| Formula | Symmetry | Case | Method | Calculated band gap [eV] | expt. |
|---|---|---|---|---|---|
| ordered Cd0.5Zn0.5Se | P3m1 | pressurized to 6 GPa | GW (G0W0 from PBE) | 1.86 | Cd0.5Zn0.5Se (alloy, F-43m) at ambient pressure: band gap 2.1 eV (experimental value quoted from Adachi's 2009 compilation) |